Calculated properties

Mg3ZnO4 in C2/m by DFT-PBE -> lowest ω_opt(Γ) (< 0 if imaginary) 144.3 cm^-1
InGaSe2 in R3m by SevenNet-0+D3(BJ) (machine-learned potential) -> B0 31 GPa
tetragonal AuCsI3 by DFT-PBE -> calculated bandgap energy 0.7 eV; vs experiment: optical gap 1.31 eV (distorted perovskite, optical reflectivity)
In2Mg2O5 in C2/m by DFT-PBE -> cell volume per atom 12 Å³ per atom
AlGa3N4 in Pm, +3% shear strain between [010] and [001] by DFT (LDA) -> direction-averaged hole mass mh (harmonic mean) 0.546 m0
MoNb2GeSi5 in Cm by DFT-PBE -> formation energy per atom -0.4 eV per atom
BiS2 in P6_3/mmc by DFT (LDA) -> mean density of states in a window of roughly ±0.2 eV centred on EF 0.844 states/eV per atom
RhCoNi2 in C2/m by DFT-r2SCAN -> net spin moment 1.1 μB per atom
NbTaBi2O8 in Pm, +3% uniaxial strain along [100] by revPBE -> calculated bandgap energy 2.2 eV
GeTe, free-standing 2D crystal by DFT-PBE -> lowest ω_opt(Γ) (< 0 if imaginary) 57.80 cm^-1
BiSn in Cmce by DFT-PBEsol (remark: doubtful: it includes the strain energy of another functional's geometry) -> formation energy per atom 0.0 eV per atom
nitratine (NaNO3) in R-3c by DFT-PBEsol -> static relative permittivity 5; vs experiment: static permittivity 6.85 (powder, 292 K, radio-frequency dielectric measurement)
rock-salt NaCl in Fm-3m, +1% uniaxial strain along [001] by HSE06@PBE -> calculated minimum direct band gap 6.459 eV; vs experiment: unstrained NaCl (Fm-3m): band gap 9.0 eV (approximate, optical absorption)
AlB7N8 in Pmm2 by GFN1-xTB (tight binding) (remark: doubtful: it relaxed to a cell whose proportions differ from the given one's by over 8%) -> cell volume per atom 11 Å³ per atom
AlFe2B2 MAB phase, -0.5% biaxial strain in the (100) plane by DFT-PBE -> cell volume per atom 9 Å³ per atom; vs experiment: unstrained AlFe2B2 (Cmmm): volume 9.28 Å³/atom (diffraction)
Mo2S3Se, free-standing 2D crystal, +0.5% biaxial strain in its plane by DFT (LDA) (remark: doubtful) -> electron affinity 4.2 eV
ZnSiN2 in R3m, -2% biaxial strain in the (0001) plane by DFT-PBE -> cell volume per atom 10 Å³ per atom
Sn6Ni2Co in I4/mmm by PW91 -> mean density of states in a window of roughly ±0.2 eV centred on EF 0.440 states/eV per atom
Cd2ZnS3 in Imm2 by DFT-PBEsol -> B0 67 GPa
Nb2HfCN2 in P-3m1 by DFT-PBEsol -> formation energy per atom -1.3 eV per atom
In4Se3S in P3m1 by PBE+D3(BJ) -> cell volume per atom 28 Å³ per atom
wurtzite SiGe in P6_3mc by AM05 -> formation energy per atom 0.0 eV per atom
NbTaLi2O6 in R-3 by DFT-PBE (remark: without LO-TO splitting) -> top zone-centre optical mode 868 cm^-1
Ga2PbCeO6 in R32 by DFT-PBE (remark: doubtful: the differences between the cells may be largely numerical noise or rounding) -> direction-averaged hole mass mh (harmonic mean) 1.870 m0